[HSE06] rhombohedral Na2CdSnBr6 (R3), lead substitutional on tin, 1 out of 4: calculated widest gap near the Fermi level = 2.998 eV, calculated gap between filled and empty levels = 2.998 eV
[B3LYP] rhombohedral AgNCO (R-3), boron substitutional on nitrogen, 1 out of 12: calculated widest gap near the Fermi level = 2.311 eV, calculated gap between filled and empty levels = 2.311 eV, net spin moment of the cell = 2 μB, largest spin moment on one atom = 0.507 μB
[PBEsol] monoclinic ScInN2 (C2/c), oxygen substitutional on nitrogen (next to 3 In and 3 Sc), 1 out of 16: calculated widest gap near the Fermi level = 1.609 eV, calculated gap between filled and empty levels = 0.000 eV
[r2SCAN] orthorhombic InSnI3 (Cmcm), selenium substitutional on iodine (site 2 of 2), 1 out of 18: calculated widest gap near the Fermi level = 0.885 eV, calculated gap between filled and empty levels = 0.389 eV
[CAM-B3LYP] zinc-blende SiGe: calculated widest gap near the Fermi level = 4.040 eV, calculated gap between filled and empty levels = 4.040 eV; vs measured: Si0.5Ge0.5 (alloy, amorphous): optical gap = 1.43 eV (film, hydrogenated a-Si,Ge:H, about 50 at.% Ge, magnetron sputtered, Tauc plot)
[HSE06] rhombohedral La5Y3S8 (R-3m), phosphorus substitutional on sulfur (next to 3 La and 3 Y), 12.5% P doping: calculated widest gap near the Fermi level = 0.845 eV, calculated gap between filled and empty levels = 0.000 eV
[HSE06] tetragonal Cs3GeF7 (P4/mbm), potassium substitutional on cesium (10-fold site), 8.33% K doping: calculated widest gap near the Fermi level = 6.840 eV, calculated gap between filled and empty levels = 6.840 eV
[HSE06] orthorhombic Rb2Cu2STe (Amm2): calculated widest gap near the Fermi level = 2.512 eV, calculated gap between filled and empty levels = 2.512 eV
[HSE06] rhombohedral In2Ga2P3As (R3m), neutral hydrogen interstitial defect, supercell of 48 atoms (remark: doubtful): calculated widest gap near the Fermi level = 0.448 eV, net spin moment of the cell = 0.500 μB, largest spin moment on one atom = 0.050 μB
[WC] B3 BeS, bromine substitutional on sulfur, 12.5% Br doping: calculated widest gap near the Fermi level = 1.989 eV, calculated gap between filled and empty levels = 0.000 eV; vs measured: undoped BeS (F-43m): band gap = 5.5 eV
[MS1] SiC (Amm2): calculated widest gap near the Fermi level = 0.727 eV, calculated gap between filled and empty levels = 0.727 eV; vs measured: SiC (phase not stated): band gap = 3.2 eV
[HSE06] ThPbI6 (P-31c), Cl substituting for I, 1 in 24: calculated widest gap near the Fermi level = 3.055 eV, calculated gap between filled and empty levels = 3.055 eV
[HSE06] monoclinic In2Al3P2As3 (Cm), neutral aluminum-on-phosphorus antisite defect (next to 4 Al), supercell of 30 atoms (remark: doubtful): calculated widest gap near the Fermi level = 0.768 eV, net spin moment of the cell = 0.250 μB, largest spin moment on one atom = 0.050 μB
[GW (G0W0@PBE)] Ba3HfSn2O9 (P-3m1), Sr substituting for Ba (site 2 of 2), 1 in 9: calculated widest gap near the Fermi level = 4.190 eV, calculated gap between filled and empty levels = 4.190 eV
[LDA] trigonal K2Pb2Ge2O7 (P-3), neutral oxygen monovacancy (2-fold site), supercell of 26 atoms: calculated widest gap near the Fermi level = 2.977 eV, calculated gap between filled and empty levels = 2.977 eV
[MN12-SX] trigonal Mg3Cd2ZnSe6 (P3m1): calculated widest gap near the Fermi level = 2.133 eV, calculated gap between filled and empty levels = 2.133 eV
[r2SCAN] cubic Hg3Se2Cl2 (I213): calculated widest gap near the Fermi level = 2.256 eV, calculated gap between filled and empty levels = 2.256 eV; vs measured: band gap = 3.2 eV (diffuse reflectance)
[HSE06] chalcopyrite AgAlSe2 (I-42d), zirconium substitutional on silver, 1 out of 10 (remark: doubtful: the moment doesn't fit the electron count, so bands are partly filled on this k-mesh): calculated widest gap near the Fermi level = 1.897 eV, calculated gap between filled and empty levels = 0.000 eV, net spin moment of the cell = 2.75 μB, largest spin moment on one atom = 1.368 μB; vs measured: undoped AgAlSe2 (chalcopyrite, I-42d): band gap = 2.55 eV
[HISS] Hf3Zr2S8Te2, atomically thin sheet: calculated widest gap near the Fermi level = 0.887 eV, calculated gap between filled and empty levels = 0.887 eV
[PBEsol] monoclinic In2AlN3 (Cm), neutral nitrogen monovacancy (site 2 of 6), supercell of 36 atoms: calculated widest gap near the Fermi level = 1.308 eV, calculated gap between filled and empty levels = 0.000 eV
[HSE06] orthorhombic Ge2Si3 (Imma): calculated widest gap near the Fermi level = 0.938 eV, calculated gap between filled and empty levels = 0.938 eV
[HSE06] monoclinic In5AlP2As4 (Cm), neutral aluminum self-interstitial, supercell of 36 atoms: calculated widest gap near the Fermi level = 0.486 eV, calculated gap between filled and empty levels = 0.000 eV
[r2SCANh] orthorhombic IrIn2BiO8 (Cmmm), neutral oxygen self-interstitial, supercell of 24 atoms (remark: not the ground state; doubtful): calculated widest gap near the Fermi level = 1.200 eV
[HSE06] SrAl2O4 (P63), F substituting for O (site 2 of 4), 1 in 24: calculated widest gap near the Fermi level = 5.352 eV, calculated gap between filled and empty levels = 0.000 eV; vs measured: undoped SrAl2O4 (P21): optical gap = 6.5 eV (onset of fundamental absorption in VUV spectra)
[HSE06] low-temperature orthorhombic La2NiO4, barium substitutional on lanthanum, 12.5% Ba doping (remark: doubtful: the run may have ended in a false, metastable or unconverged electronic or spin state): calculated widest gap near the Fermi level = 0.766 eV, calculated gap between filled and empty levels = 0.000 eV; vs measured: undoped La2NiO4 (Cmce): optical gap = 4.0 eV (for charge-transfer excitations, at an unstated temperature)
[PBEsol+D3(BJ)] tetragonal InGa5Al2N8 (P-42m), tin substitutional on gallium (site 1 of 2), 1 out of 10: calculated widest gap near the Fermi level = 1.609 eV, calculated gap between filled and empty levels = 0.000 eV
[DD-r2SCANH] monoclinic BiTeO4 (Cc), neutral oxygen monovacancy (site 3 of 8), supercell of 24 atoms: calculated widest gap near the Fermi level = 3.676 eV, calculated gap between filled and empty levels = 3.676 eV
[HSE06+D3(BJ)] trigonal In6Se5S (P3m1), phosphorus substitutional on sulfur, 1 out of 4: calculated widest gap near the Fermi level = 0.727 eV, calculated gap between filled and empty levels = 0.116 eV, net spin moment of the cell = 1 μB, largest spin moment on one atom = 0.235 μB
[r2SCAN] MnBi2Te4 (P-1), Pb substituting for Bi (6-fold site), 1 in 8 (remark: not the ground state): calculated widest gap near the Fermi level = 0.638 eV, calculated gap between filled and empty levels = 0.000 eV; vs measured: undoped MnBi2Te4 (R-3m): band gap = 0.17 eV (single crystal, 30 K, infrared interband onset)
[r2SCAN] orthorhombic InGa6As7 (Imm2), silicon substitutional on arsenic (site 4 of 4), 1 out of 14: calculated widest gap near the Fermi level = 0.648 eV, calculated gap between filled and empty levels = 0.000 eV
[PBEsol] scheelite HfGeO4, vanadium substitutional on germanium, 1 out of 4: calculated widest gap near the Fermi level = 2.353 eV, calculated gap between filled and empty levels = 0.154 eV
[WC] chalcopyrite CdGeAs2 (I-42d), zinc substitutional on cadmium, 1 out of 10 (remark: doubtful: the k-points may have missed a band edge, or a crossing of bands): calculated widest gap near the Fermi level = 0.212 eV, calculated gap between filled and empty levels = 0.212 eV; vs measured: undoped CdGeAs2 (I-42d): band gap = 0.57 eV